Computed values

C3 Ca1 K4 N6 (No. 166) by an estimate of Eu²⁺'s light (r²SCAN+U ΔSCF and a learned potential's force constants) -> estimated energy difference between the Eu(II) absorption and emission maxima 0.25 eV, predicted full width at half maximum of Eu²⁺ emission at 300 K 209 meV
Cu1 Ir1 Sn1 Zr1 (No. 216) by r²SCANh -> magnetization M 0.00 μB per atom
Cl1 Ni2 Sc2 (No. 166) by DFT-r2SCAN -> mean atomic volume 18.2 Å3/atom
Ca1 H2 O2 (No. 62) by DFT-r2SCAN -> ΔHf -2.00 eV/atom [lab value: Ca1 H2 O2 (P-3m1): formation enthalpy = -986.59 kJ/mol, or -2.0451 eV/atom (298 K)]